{"compound": "rock-salt ScAs", "space_group": "No. 225", "system": "pressurized to 10 GPa", "method": "PET-OMAD-S (machine-learned potential)", "cell volume per atom [Å³/atom]": 18.0, "measured": "ScAs (Fm-3m) at ambient pressure: volume 20.39 Å³/atom (diffraction)"}
{"compound": "NaYS2", "space_group": "No. 166", "system": "pressurized to 0.5 GPa", "method": "PET-OMAD-S (machine-learned potential)", "elastic tensor component C44 [GPa]": 34.94, "isotropic Poisson ratio (VRH)": 0.224, "polycrystalline longitudinal sound velocity [km s⁻¹]": 5.485, "shear sound speed (polycrystalline) [km s⁻¹]": 3.269, "Debye temperature ΘD from the average sound velocity [K]": 385.3}
{"compound": "Mg2GeO4", "space_group": "Fd-3m", "system": "+0.75% biaxial strain in the (001) plane", "method": "AM05", "remark": "doubtful", "hole conductivity effective mass (directional harmonic mean) [m_e]": 0.897}
{"compound": "C15 Laves phase BaRh2", "method": "GGA-PBE", "cell volume per atom [Å³/atom]": 20.8}
{"compound": "BaMg2Sb2", "space_group": "No. 164", "method": "GGA-PBEsol", "calculated lowest direct band-gap energy E_dir [eV]": 1.525}
{"compound": "zinc-blende AlAs", "space_group": "F-43m", "system": "+0.8% biaxial strain in the (111) plane", "method": "GGA-PBE", "calculated band gap Eg [eV]": 1.41, "measured": "unstrained AlAs (F-43m): band gap 2.16 eV (approximate)"}
{"compound": "Li4SO", "space_group": "P4/mmm", "method": "DFT-LDA", "cell volume per atom [Å³/atom]": 11.1}
{"compound": "LuVSe4", "space_group": "No. 141", "method": "r²SCAN", "cell volume per atom [Å³/atom]": 26.8}
{"compound": "alpha-quartz SiO2", "space_group": "P3121", "system": "+3% biaxial strain in the (0001) plane, other dimensions held", "method": "GGA-PBEsol", "mean nearest-neighbour distance [Å]": 1.622, "min. O–1NN distance [Å]": 1.622, "first-shell O bond distance (max.) [Å]": 1.623}
{"compound": "hcp Re", "space_group": "No. 194", "system": "pressurized to 7.5 GPa", "method": "rev-vdW-DF2", "DOS within ~0.2 eV of EF [states/eV per atom]": 0.786}
{"compound": "Rb2PtC2", "space_group": "No. 164", "system": "biaxially strained by -1.5% in the (0001) plane", "method": "GGA-PBEsol", "lowest Γ-point phonon frequency excluding acoustic modes (imaginary reported as negative) [cm-1]": 39.44, "κl,avg (300 K) [W/m·K]": 7.574, "lattice contribution to the thermal conductivity normal to the c axis at 300 K [W/m·K]": 1.636, "c-axis κ_lat at 300 K [W/m·K]": 19.45, "Tr(κL)/3 at 300 K with zero isotopic mass variance [W/m·K]": 7.639}
{"compound": "omeiite (OsAs2)", "space_group": "No. 58", "method": "rSCAN", "remark": "doubtful", "average electron effective mass [m_e]": 0.80}
{"compound": "CdZnSe2", "space_group": "No. 156", "method": "GGA-PBEsol", "remark": "without LO-TO splitting", "highest-frequency Γ mode without LO–TO splitting [cm-1]": 209}
{"compound": "HfZrV2N4", "space_group": "Cmmm", "method": "PET-OMat-S (machine-learned potential)", "remark": "not the ground state", "cell volume per atom [Å³/atom]": 10.6}
{"compound": "antifluorite Li2Te", "method": "HSE", "calculated lowest direct band-gap energy E_dir [eV]": 3.983}
{"compound": "Mg3Sb2", "space_group": "P-3m1", "system": "-1.5% uniaxial strain along [11-20]", "method": "PET-MAD-S 1.6+D3(BJ) (machine-learned potential)", "cell volume per atom [Å³/atom]": 25.4, "measured": "unstrained Mg3Sb2 (P-3m1): volume 26.18 Å³/atom (diffraction)"}
{"compound": "In2AlSb3", "space_group": "No. 119", "method": "GGA-PBEsol", "Debye temperature ΘD from the average sound velocity [K]": 218.1}
{"compound": "RbN3", "space_group": "R-3m", "method": "r2SCAN+D3(BJ)", "remark": "doubtful: it includes the strain energy of another functional's geometry", "ΔHf [eV atom⁻¹]": -0.19, "measured": "RbN3 (I4/mcm): formation enthalpy -0.42 kJ/mol (298 K)"}
{"compound": "MoP", "space_group": "No. 187", "system": "biaxially strained by +4.5% in the (10-10) plane", "method": "r²SCAN", "cell volume per atom [Å³/atom]": 15.3, "measured": "unstrained MoP (P-6m2): volume 14.35 Å³/atom (diffraction)"}
{"compound": "PtTe", "space_group": "No. 131", "method": "DFT-LDA", "cell volume per atom [Å³/atom]": 25.9, "measured": "PtTe (P63/mmc): volume 19.93 Å³/atom (diffraction)"}
{"compound": "InAl2N3", "space_group": "No. 119", "system": "biaxially strained by -3% in the (001) plane", "method": "GLLB-SC", "average electron effective mass [m_e]": 0.26}
{"compound": "ReC2", "space_group": "No. 194", "method": "r²SCAN", "remark": "without LO-TO splitting", "highest-frequency Γ mode without LO–TO splitting [cm-1]": 612}
{"compound": "TaMoN2", "space_group": "No. 187", "method": "GGA-PBEsol", "DOS within ~0.2 eV of EF [states/eV per atom]": 0.438, "Fermi-surface average of vF [10⁵ m/s]": 4.963, "Voigt–Reuss–Hill shear modulus [GPa]": 197.7, "polycrystalline Young's modulus (Hill) [GPa]": 502.5, "elastic tensor component C11 [GPa]": 635.1, "elastic tensor component C12 [GPa]": 190.9}
{"compound": "AlB2N3", "space_group": "I-4m2", "system": "+1.6% biaxial strain in the (001) plane", "method": "MS2", "calculated lowest direct band-gap energy E_dir [eV]": 3.903}
{"compound": "B2 ScAg", "space_group": "No. 221", "method": "PET-OMAD-S (machine-learned potential)", "remark": "without LO-TO splitting", "highest-frequency Γ mode without LO–TO splitting [cm-1]": 171}
{"compound": "AlRu", "space_group": "No. 194", "system": "same cell size and shape as AlCu", "method": "r²SCAN", "Debye temperature ΘD from the average sound velocity [K]": 537.8}
{"compound": "half-Heusler ZrNiGe", "method": "PET-OMat-S (machine-learned potential)", "polycrystalline longitudinal sound velocity [km s⁻¹]": 5.767, "shear sound speed (polycrystalline) [km s⁻¹]": 3.252, "Debye temperature ΘD from the average sound velocity [K]": 419.4}
{"compound": "Ta3TiC4", "space_group": "No. 139", "method": "r²SCAN", "DOS within ~0.2 eV of EF [states/eV per atom]": 0.293}
{"compound": "Zn2TeSe", "space_group": "No. 115", "method": "vdW-DF-cx", "enthalpy of mixing ΔH_mix from the F-43m end members ZnSe and ZnTe [meV/atom]": 21.69}
{"compound": "MgZnO2", "space_group": "No. 187", "system": "biaxially strained by -1% in the (0001) plane", "method": "rigid-ion Morse (force field)", "cell volume per atom [Å³/atom]": 10.9}
{"compound": "hexagonal close-packed La", "system": "-2.25% biaxial (10-10) strain at constant perpendicular cell length", "method": "r²SCAN", "mean nearest-neighbour distance [Å]": 3.654, "min. La–1NN distance [Å]": 3.654, "first-shell La bond distance (max.) [Å]": 3.796}
{"compound": "Ti2AlC MAX phase", "space_group": "P63/mmc", "system": "+1.5% biaxial strain in the (0001) plane", "method": "CHGNet 0.3.0 (machine-learned potential)", "ΔE vs. the undeformed cell [meV/atom]": 3.774, "direction-averaged in-plane stress σip (positive for tension) [GPa]": 2.671}